Calculated properties

PBE run on rhombohedral ordered Sn0.5Ge0.5Se0.5Te0.5 (R3m), applied [0001]–[1-100] shear of +1.12% finished: mean nearest-neighbor separation = 2.865 angstrom, shortest center-to-vertex distance in the Te coordination polyhedron = 2.868 angstrom, first-shell Te bond distance (max.) = 2.881 angstrom
MACE-MPA-0 (machine-learned potential) run on CuBe2As2 (P-3m1) (remark: without LO-TO splitting) finished: highest Γ-point phonon frequency = 411 cm⁻¹
HSE06 run on ideal beta-cristobalite germanium dioxide finished: calculated E_g^dir = 4.600 eV; vs observed: GeO2 (rutile, P42/mnm): band gap = 4.68 eV (10 K, optical absorption)
r2SCAN run on monoclinic Ca3Co2TiO8 (P2_1) finished: net magnetization = 0.00 μB per atom